{"formula": "intermetallic Mo6PtAl", "sg": "Pm-3", "xc": "DFT-PBEsol", "volume [Å³ per atom]": 15.1}
{"formula": "CO2", "sg": "P6222", "xc": "AM05", "remark": "doubtful", "hole mass (harmonic mean over directions) [m_e]": 1.781}
{"formula": "Ni6GaAl", "sg": "P4/mmm", "xc": "AM05", "remark": "doubtful: the average over energy may be far from the value at the Fermi level itself, and can even change the other way", "density of states within about 0.2 eV of the Fermi level [states/eV per atom]": 1.021}
{"formula": "intermetallic Ti6AgAu", "sg": "P4/mmm", "case": "ordered, space group P4/mmm, 33% unlike pairs", "xc": "PET-OMat-S (machine-learned potential)", "energy relative to the Fm-3m order [meV/atom]": 0.130}
{"formula": "MgCd2Zn2Te5 (magnesium cadmium zinc telluride)", "sg": "Imm2", "case": "under biaxial strain of +1% in the (001) plane", "xc": "DFT-PBEsol", "longest distance from Mg to its first shell of neighbours [Å]": 2.783, "strain normal to the (001) plane [%]": -1.268}
{"formula": "WTiO4 (tungsten titanium oxide)", "sg": "Cmmm", "xc": "DFT-PBE", "formation energy [eV per atom]": -2.42}
{"formula": "B1 Ga2 N4 Y1", "sg": "P3m1", "xc": "r2SCANh", "calculated band gap [eV]": 2.27}
{"formula": "gallium mononitride", "case": "under biaxial strain of -1.5% in the (0001) plane", "xc": "DFT-PBEsol", "remark": "without LO-TO splitting", "highest zone-center phonon frequency [cm⁻¹]": 691, "experiment": "unstrained GaN (P63mc): highest zone-centre phonon 692 cm⁻¹ (300 K, inelastic x-ray scattering)"}
{"formula": "10H-zinc monosulfide", "case": "under biaxial strain of -1.6% in the (10-10) plane", "xc": "HSE06@PBE", "calculated band gap [eV]": 3.45, "experiment": "ZnS (sphalerite, F-43m): band gap 3.8 eV (p-type)"}
{"formula": "N1 Nb2 O1 P1", "sg": "P2/m", "case": "lattice parameters set to V2NPO values", "xc": "DFT-PBE", "calculated band gap [eV]": 0.00}
{"formula": "As4 Ge1 Si1 Sn1", "sg": "P2", "case": "under biaxial strain of -1.5% in the (001) plane", "xc": "SevenNet-l3i5+D3(BJ) (machine-learned potential)", "volume [Å³ per atom]": 23.9}
{"formula": "B1 C2 N1", "sg": "P2221", "case": "ε_biax = -2.4% in the (010) plane, all other strains zero", "xc": "DFT (r2SCAN)", "calculated band gap [eV]": 2.53, "experiment": "unstrained B1 C2 N1 (phase not stated): band gap 2.0 eV"}